When PtGeS2Se (C2/m) is calculated with r2SCAN+rVV10, the volume is 22.6 Å³ per atom.
When PtZn3 (P63/mmc, #194) is calculated with DFT-HSE06, the volume is 14.3 Å³ per atom.
When Ir7Zn (Fm-3m, #225) is calculated with SCAN, the volume is 13.5 Å³ per atom.
When Li3As (P63/mmc) is calculated with DFT-r2SCAN, the volume is 15.9 Å³ per atom. In experiments on it, the volume is 16.27 Å³/atom (diffraction).